PBE+D3(BJ) gives wurtzite ZnO [P63mc] (at 2 GPa) a calculated bandgap of 0.82 eV. In experiments on ZnO (P63mc) at ambient pressure, the band gap is 3.37 eV (powder, 10 K, photoluminescence).
DFT (PBE) gives Li [Im-3m] a D(E) averaged from about 0.2 eV below to about 0.2 eV above E_F of 0.479 states/eV per atom, an average band velocity magnitude at E_F of 8.393 10⁵ m/s, a Drude plasma energy ħω_p averaged over directions of 6.720 eV and a product of resistivity and electron mean free path, averaged over directions of 9.431 10⁻¹⁶ Ω m². As measured, Li (Im-3m) has a plasma energy of 6.4 eV (by fitting optical data).
DFT (LDA) predicts that TiAgPt2 [P-6m2] has a volume per atom of 15.0 Å³/atom.
MACE-MPA-0 (machine-learned potential) predicts that TiN (+2.4% [001] uniaxial strain) has a volume per atom of 9.7 Å³/atom. Experimentally, unstrained TiN (Fm-3m) has a volume of 9.51 Å³/atom (diffraction).
PET-MAD-S 1.6 (machine-learned potential) gives AlWCN [P3m1] an elastic tensor component C44 of 54.26 GPa, a ν_VRH of 0.326, an isotropic aggregate V_P of 6.465 km/s, a shear sound speed (polycrystalline) of 3.283 km/s and a Debye temperature derived from elastic moduli of 482.2 K.
WC predicts that hexagonal NiSb (at 20 gigapascals) has a volume per atom of 15.1 Å³/atom. Measurements on NiSb (P63/mmc) at ambient pressure find a volume of 17.22 Å³/atom (diffraction).
PET-OMAD-S (machine-learned potential) predicts that CuAu-ordered Ga0.5In0.5Sb [P-4m2] has an incompressibility of 43 GPa.
PET-MAD-S 1.6 (machine-learned potential) gives Ti2RuAl [P3m1] (remark: without LO-TO splitting) a highest optical phonon frequency at Γ of 350 cm^-1.
DFT (PBEsol) predicts that B1 BaO (remark: doubtful; without LO-TO splitting) has a highest optical phonon frequency at Γ of 78 cm^-1. In experiments on it, the highest zone-centre phonon is 146 cm⁻¹ (infrared TO mode).
PW91 gives rock-salt MgS [Fm-3m] a calculated E_g (direct) of 3.598 eV.
DFT (LDA) predicts that NaLi2Bi [Fm-3m] has an E_form of -0.56 eV/atom.
PBE+D3(BJ) gives cubic SrF2 (-0.8% (001) biaxial strain) a volume per atom of 16.2 Å³/atom. When unstrained SrF2 (Fm-3m) is measured, the volume is 15.54 Å³/atom (diffraction).
DFT (PBEsol) predicts that AgScO2 [P63/mmc] has a lowest q = 0 optical phonon frequency ν_opt (minus sign if imaginary) of 38.06 cm^-1, a lattice thermal conductivity at 300 K, averaged over x, y and z of 20.04 W/(m K), a lattice thermal conductivity perpendicular to the c axis at 300 K of 16.61 W/(m K), a κ_L along the c axis at 300 K of 26.90 W/(m K) and an average lattice thermal conductivity of the isotopically pure crystal at 300 K of 20.12 W/(m K).
GW (G0W0@PBEsol) predicts that ScInGaN3 [P3m1] has a calculated bandgap of 2.56 eV.
GFN1-xTB (tight binding) gives GaP (at 1.5 gigapascals) a volume per atom of 22.1 Å³/atom. When GaP (F-43m) at ambient pressure is measured, the volume is 20.24 Å³/atom (diffraction).
DFT (PBEsol) predicts that B1 NaI (at 2 gigapascals) has an incompressibility of 27 GPa. Experimentally, NaI (rocksalt, Fm-3m) at ambient pressure has a bulk modulus of 15.1 GPa (293 K).
DFT (PBEsol) predicts that Ag2CuAl [P3m1] has an electron-phonon resistivity at 300 K of 6.6 μΩ·cm.
MACE-MPA-0 (machine-learned potential) gives TiTaMo2 [P4mm] an elastic tensor component C44 of 45.69 GPa, a ν_VRH of 0.358, an isotropic aggregate V_P of 5.299 km/s, a shear sound speed (polycrystalline) of 2.495 km/s and a Debye temperature derived from elastic moduli of 327.9 K.
DFT (PBEsol) predicts that HfNbN2 [P-6m2] has a volume per atom of 11.1 Å³/atom.
PET-OMat-S (machine-learned potential) predicts that IrPtNiAl3 [P4mm] has a lowest q = 0 optical phonon frequency ν_opt (minus sign if imaginary) of 63.69 cm^-1.
WC predicts that MoAs [I41md] has a calculated bandgap of 0.00 eV.
DFT (LDA) gives anatase TiO2 [I41/amd] (remark: without LO-TO splitting) a highest optical phonon frequency at Γ of 643 cm^-1. As measured, TiO2 (I41/amd) has a highest zone-centre phonon of 639 cm⁻¹ (anatase, powder, Raman).
DFT (PBEsol) gives YLi5 [P6/mmm] a calculated density of 1.593 g cm⁻³, an average nearest-neighbor distance ⟨d_NN⟩ of 2.881 Å, a lattice parameter a of 5.757 Å, a lattice constant c of 4.488 Å and an average first-shell bond length around the Li site of 2.821 Å.
DFT (PBE) gives rutile OsO2 a D(E) averaged from about 0.2 eV below to about 0.2 eV above E_F of 0.483 states/eV per atom.